First-principles data

At the LDA level, the (112̄0) face of wurtzite InSb (4.6 Å film) shows an ionization potential of 5.15 eV. In the lab, InSb (F-43m) shows an ionisation energy of 4.77 eV.
According to HSE06, a slab cut parallel to the (010) plane of SiO₂ (about 9 Å thick, with S for the outermost O) has an ionization potential of 6.77 eV.
According to revPBE, B33 ZrNi (Cmcm) (remark: doubtful: it includes the strain energy of another functional's geometry) has an E_form of -0.45 eV per atom. Experiment gives it a formation enthalpy of -101 kJ/mol (give or take 0.016, by direct synthesis calorimetry).
According to r²SCAN, LaRhSi₃ (lanthanum rhodium silicide) (I4mm) has a N(E) within ~0.2 eV of E_F of 0.332 states/eV per atom.